Simulation summary

Q: What does PW91 give for RuNiAl2 (space group P4/mmm) (+0.8% uniaxial strain along [001])?
A: The volume is 13 Å³/atom.

Q: What does r2SCAN give for CsLi3S2 (space group No. 164) (+2% (0001) biaxial strain)?
A: The volume is 32 Å³/atom.

Q: What does rigid-ion Morse (force field) give for GeO8Si2Sn (space group No. 65) (under 5 GPa pressure)?
A: The volume is 9 Å³/atom.

Q: What does PBE give for Ni2PCl (space group P-4m2) (+0.8% biaxial strain in the (110) plane)?
A: The volume is 16 Å³/atom.

Task: estimate the MACE-MPA-0+D3(BJ) (machine-learned potential) result for WMoS2Se2 (space group P-6m2) (+2.4% biaxial strain in the (0001) plane) (remark: without LO-TO splitting).
Answer: highest zone-center phonon frequency 440 cm-1

Q: What does LAK give for zinc silicon nitride (ZnSiN2) (space group No. 14) (under 5 GPa pressure)?
A: The calculated smallest direct gap is 4.389 eV.

Q: What does r2SCAN give for Si5GeN8 (space group Cc) (+2% biaxial strain in the (001) plane)?
A: The volume is 11 Å³/atom.

Task: estimate the PBE result for an atomically thin sheet of Ge2SSe3 (at the lattice parameters of Sn2SSe3).
Answer: calculated smallest direct gap 0.289 eV

Q: What does HSE06@PBE give for GeO8Si3 (space group No. 12) (-0.5% (100) biaxial strain)?
A: The calculated band gap is 6.0 eV.

Q: What does r2SCAN give for O5TaV (space group No. 107)?
A: The volume is 17 Å³/atom.
Experimentally, O5TaV (Pnma) has a volume of 16.19 Å³/atom (diffraction).

Task: estimate the PW91 result for C2ScTa (space group No. 194).
Answer: density of states within about 0.2 eV of the Fermi level 0.153 states/eV per atom

Q: What does PBE give for C3HfNbTa (space group No. 164) (P-3m1 ordering, 0% unlike pairs)?
A: The volume is 12 Å³/atom.

Task: estimate the LDA result for C2In2Sr3Ti3 (space group No. 115) (at the lattice parameters of Sr3Hf3In2C2).
Answer: density of states within about 0.2 eV of the Fermi level 0.650 states/eV per atom

Q: What does PW91 give for RuSi4Ti (space group No. 166)?
A: The density of states within about 0.2 eV of the Fermi level is 0.377 states/eV per atom.

Task: estimate the RPBE result for spinel LiTi2O4 (space group Fd-3m).
Answer: volume 11 Å³/atom
In the lab, it shows a volume of 10.55 Å³/atom (diffraction).

Task: estimate the PBEsol result for HfO6Pb2Ti (space group No. 99).
Answer: hole mass (harmonic mean over directions) 0.512 m_e

Task: estimate the LDA result for B2NP (space group No. 187).
Answer: shear modulus (Hill average) 48.33 GPa, Young's modulus (Hill average) 124.6 GPa, elastic constant C11 479.4 GPa, elastic constant C12 248.3 GPa, elastic constant C13 2.06 GPa and elastic constant C33 33.05 GPa

Task: estimate the PBE result for an atomically thin sheet of HfS12Sn4Zr (uniaxial Δa/a_0 = +1%, with a the shortest lattice vector).
Answer: electron affinity 5.7 eV

Task: estimate the PBE result for K2O4ZnZr (space group No. 216) (under 1.5 GPa pressure).
Answer: volume 22 Å³/atom

Q: What does GFN1-xTB (tight binding) give for Al6AsP5 (space group No. 146)?
A: The elastic constant C44 is 30.09 GPa.

Task: estimate the PBE result for half-Heusler IrMnSb (space group No. 216).
Answer: density of states within about 0.2 eV of the Fermi level 0.507 states/eV per atom, mean Fermi velocity 4.107 10⁵ m/s, spin polarisation near the Fermi level 45.79 %, largest spin moment on one atom 3.265 μB, shear modulus (Hill average) 41.83 GPa and Young's modulus (Hill average) 113.0 GPa

Q: What does MACE-MPA-0 (machine-learned potential) give for K3Nb2O9Ta (space group No. 99) (+1% [110] uniaxial strain)?
A: The energy relative to the unstrained cell is 0.934 meV/atom and the uniaxial stress, positive in tension is 2.217 GPa.

Task: estimate the rev-vdW-DF2 result for Mo2SeTe3 (space group No. 44) (remark: doubtful).
Answer: mean electron effective mass 0.54 m_e

Task: estimate the AM05 result for CsF3Tl (space group No. 225).
Answer: calculated band gap 2.2 eV

Q: What does PET-OMat-S (machine-learned potential) give for Ti4Nb4C5 (space group Cm) (+3.6% biaxial strain in the (001) plane, other dimensions held)?
A: The energy relative to the unstrained cell is 44.07 meV/atom and the mean in-plane stress, positive in tension is 13.74 GPa.

Q: What does HSEsol give for Al2Ga3InP6 (space group No. 156)?
A: The calculated band gap is 1.8 eV.

Task: estimate the PBE result for Cr6Ga6Hf (space group No. 71).
Answer: formation energy -0.1 eV/atom

Q: What does PBEsol give for AsB2GaN4 (space group No. 6)?
A: The density is 5.244 g/cm³, the mean distance to the nearest neighbour is 1.681 Å, the lattice constant a is 4.872 Å, the lattice constant b is 2.761 Å, the lattice constant c is 5.262 Å and the β of the conventional cell is 96.11 °.

Task: estimate the PBE result for KLiSe (space group No. 129) (uniaxial strain ∥ [100]: +1.6%, transverse dimensions constant).
Answer: calculated smallest direct gap 2.507 eV

Task: estimate the PET-OMAD-S (machine-learned potential) result for TaNbSb2 (space group Imm2).
Answer: lowest optical phonon at the zone centre (negative if imaginary) 109.7 cm⁻¹

Task: estimate the SevenNet-0 (machine-learned potential) result for Pd2Ni3 (space group I4/mmm) (remark: doubtful: it relaxed to a cell whose proportions differ from the given one's by over 8%).
Answer: volume 13 Å³/atom

Task: estimate the PET-OMat-S (machine-learned potential) result for Ag3Co3Sn2 (space group No. 6).
Answer: lowest optical phonon at the zone centre (negative if imaginary) 35.59 cm⁻¹